First-principles data

## CuBiS₂ (R3̄m)
WC results
mean atomic volume: 26.7 Å3/atom
measured: CuBiS2 (Pnma): volume = 21.85 Å³/atom (diffraction)